[PET-OMat-S (machine-learned potential)] Ni1 Si3 Ti1 Zr1 (Amm2, No. 38): energy of formation = -0.54 eV/atom
[HSE06] hexagonal InN, (10-10) surface plane, 6.2 Å thick layer: ionization energy = 5.77 eV
[PBEsol] Al1 Co2 Si2 (P-3m1, No. 164), (10-10) surface plane, 10.2 Å thick layer: density of states within about 0.2 eV of the Fermi level = 0.510 states/eV per atom
[PBEsol] Al3 Co1 Ni1 Pt1 (Amm2, No. 38), (010) surface plane, 6.2 Å thick layer: net moment = 0.00 μB/atom
[PBEsol] honeycomb Na2IrO3: lattice constant a = 5.465 Å, lattice constant b = 9.437 Å, lattice constant c = 5.557 Å; vs lab value: a = 5.427, b = 9.395, c = 5.614 Å (monoclinic honeycomb, single crystal, x-ray diffraction, on the paper's own axes)
[PBEsol] Hf1 Mo2 O8 Ti1 (P2, No. 3): volume = 12.6 Å³/atom
[PET-MAD-S 1.6 (machine-learned potential)] Al4 As1 P3 (Amm2, No. 38), Cd incorporated on the Al sublattice (CdAl) (next to 4 P), doped at 1 in 16, biaxially strained by -1.2% in the (001) plane: substitution energy = 1.56 eV
[RPBE] SiGe (Iba2), As substituting for Si, 6.25% As: density of states within about 0.4 eV of the Fermi level = 0.198 states/eV per atom
[r2SCAN] YSc5N6 (Cmmm): theoretical smallest direct gap = 0.385 eV
[PET-OMat-S+D3(BJ) (machine-learned potential)] Sn3S2Se4 (C2/m), sheet, 1 layer: cleavage energy = 0.35 J/m2
[PBE] Bi2InSbS2Te4, Zr substituting for Bi (site 2 of 2) in a sheet, 1 in 4 (remark: doubtful: the moment doesn't fit the electron count, so bands are partly filled on this k-mesh): net spin moment of the cell = 0.778 μB, largest spin moment on one atom = 0.187 μB
[PBEsol] Li1 O3 Sb1 (R-3, No. 148), (11-20) surface plane, 7.8 Å thick layer: theoretical smallest direct gap = 2.128 eV